DFT results

Calculations on BaTaS3 (P63/mmc) with DFT-LDA yield a mean atomic volume of 22 Å3/atom. Experimentally, BaTaS3 (P63/mmc) has a volume of 23.31 Å³/atom (diffraction).
With WC, we obtain for Ga3AlPBi3 (Cm, #8) a density of states within about 0.2 eV of the Fermi energy of 0.081 states/eV per atom.
With r2SCAN meta-GGA, we obtain for In6PAs3Sb2 (P3m1, #156) (+2.4% biaxial strain parallel to (0001)) a mean atomic volume of 25 Å3/atom.
With DFT-LDA, we obtain for PtSeTe (P3m1, #156) a mean atomic volume of 21 Å3/atom.
Calculations on Pb2SSe (R-3m) with PET-MAD-S 1.6 (machine-learned potential) yield a lowest optical phonon frequency at Γ (imaginary shown as negative) of 45.61 cm⁻¹.
With DFT (PBEsol), we obtain for MgSnN2 (R3m) a lowest optical phonon frequency at Γ (imaginary shown as negative) of 118.8 cm⁻¹.
Calculations on ordered Ga0.5Al0.5N (P4/mmm, #123) (+1.6% biaxial strain in (001), no Poisson relaxation) with DFT-LDA yield a strain-induced change in total energy of 7.928 meV atom⁻¹ and an average in-plane stress (tensile positive) of 8.707 GPa.
With DFT (PBEsol), we obtain for VTiC2 (P-6m2, #187) a density of states within about 0.2 eV of the Fermi energy of 0.351 states/eV per atom and a Fermi velocity averaged over the Fermi surface of 4.274 10⁵ m/s.
With DFT (PBEsol), we obtain for ordered GaP0.875As0.125 (R3, #146) a mean atomic volume of 19 Å3/atom.
With DFT-LDA, we obtain for Ga2NSb (P-4m2, #115) a Fermi velocity averaged over the Fermi surface of 6.249 10⁵ m/s.
Calculations on m-hafnia (ε_[010] = +1.6%, uniaxial) with HSE06+D3(BJ) yield a calculated lowest direct bandgap of 5.733 eV. As measured, unstrained HfO2 (monoclinic, P21/c) has a smallest direct gap of 5.61 eV (powder, 300 K, diffuse reflectance).
Calculations on ScPb2PS6 (Fm-3m, #225) with SCAN yield a density of states within about 0.2 eV of the Fermi energy of 0.398 states/eV per atom.
With DFT-LDA, we obtain for PdNi2Si3 (P4mm, #99) (ε_[100] = +1%, uniaxial) a c of 14.34 Å, a ρ of 7.069 g cm⁻³, a nearest-neighbor distance averaged over all atoms of 2.315 Å, a distance from palladium to the closest atom in its first coordination shell of 2.400 Å, a maximum first-shell Pd–neighbour separation r_max of 2.760 Å and a ⟨ε⊥⟩ of -0.479 %.
With DFT (PBEsol), we obtain for In6AlP3Sb4 (R3m, #160) a mean atomic volume of 30 Å3/atom.
With DFT (PBEsol), we obtain for B3 aluminum arsenide (-0.5% biaxial strain parallel to (001)) a hole effective mass (harmonic mean over directions) of 0.220 m0, a strain-induced change in total energy of 0.388 meV atom⁻¹ and an average in-plane stress (tensile positive) of -0.533 GPa.
With DFT (PBE), we obtain for YLuSi2O7 (C2) (+2.25% uniaxial strain along [010]) a mean atomic volume of 13 Å3/atom.
With r2SCAN meta-GGA, we obtain for La3Fe2AlO9 (Cmmm, #65) (remark: doubtful: it includes the strain energy of another functional's geometry) a formation energy per atom of -3.0 eV atom⁻¹.
Calculations on ordered InSe0.75S0.25 (P3m1, #156) with GW (G0W0 from PBE) (remark: doubtful: differences from other cells or methods may come from unequal k-meshes, smearings or other settings) yield a calculated lowest direct bandgap of 0.941 eV.
Calculations on C2Si (P3m1, #156) with DFT (PBEsol) yield an elastic stiffness coefficient c33 of 684.9 GPa, an elastic stiffness coefficient c44 of 192.8 GPa, a ν_VRH of 0.175, an empirically estimated Vickers hardness of 31.18 GPa, a polycrystalline longitudinal sound velocity of 12.72 km s⁻¹ and a transverse acoustic velocity vT in polycrystalline form of 7.985 km s⁻¹.
With PBE+D3(BJ)+SOC, we obtain for fluorite-type strontium fluoride (-1% biaxial strain parallel to (110)) (remark: without LO-TO splitting) a highest phonon wavenumber at q = 0 (without LO–TO splitting) of 304 cm⁻¹. Experiment gives unstrained SrF2 (fluorite, Fm-3m) a highest zone-centre phonon of 383 cm⁻¹ (300 K).
With DFT (PBEsol), we obtain for D022 Mn3Ga (I4/mmm) (+3% uniaxial strain along [100], other dimensions held) a magnetic moment of 0.4 μ_B/atom. Measurements on unstrained Mn3Ga (D0_22, I4/mmm) find a saturation moment per atom of 0.1 μB.
Calculations on CuInF4 (Cmmm) with r2SCAN meta-GGA yield a magnetic moment of 0.0 μ_B/atom.
With DFT (PBE), we obtain for BeCd2HgSe4 (Pm, #6) an electron effective mass m* of 0.07 m0.
With DFT (PBEsol), we obtain for ordered Sn0.75Si0.25C (P-43m, #215) (+1.5% biaxial strain in (001), no Poisson relaxation) a nearest-neighbor distance averaged over all atoms of 2.039 Å, a distance from silicon to the closest atom in its first coordination shell of 1.948 Å and a maximum first-shell Si–neighbour separation r_max of 1.948 Å.
With DFT (PBEsol), we obtain for CaHfPt10 (P6/mmm, #191) a ρ of 17.24 g cm⁻³, a nearest-neighbor distance averaged over all atoms of 2.700 Å, a lattice constant a of 5.224 Å, a c of 8.841 Å and an average Pt-site bond length (first coordination sphere) of 2.745 Å.
With revPBE, we obtain for B1 rubidium chloride a static εr of 7. In experiments on it, the static permittivity is 4.92 (NaCl type).
With r2SCAN meta-GGA, we obtain for NiCu5 (P4/mmm, #123) a density of states within about 0.2 eV of the Fermi energy of 0.425 states/eV per atom.
Calculations on Ba3W2O8 (R-3m, #166) with DFT (PBE) yield a ρ of 6.489 g cm⁻³, a nearest-neighbor distance averaged over all atoms of 2.032 Å, a lattice constant a of 6.096 Å, a c of 21.65 Å and an avg. NN distance at the W site (4 neighbors) of 1.842 Å.
Calculations on Tm7Co5In6Si3 (P-6) with DFT (PBE) yield a lattice constant a of 11.19 Å and a c of 3.845 Å.
With DFT (PBE), we obtain for ordered Hg0.5Zn0.5Se (P3m1, #156) (-0.8% biaxial strain parallel to (0001)) a strain-induced change in total energy of 1.086 meV atom⁻¹ and an average in-plane stress (tensile positive) of -0.666 GPa.
With PBE+U, we obtain for ordered W0.5Mo0.5O3 (P4mm, #99) a mean atomic volume of 14 Å3/atom.
Calculations on NbSiC2 (P63mc, #186) (at p = 5 GPa) with PET-OMat-S (machine-learned potential) yield a mean atomic volume of 12 Å3/atom.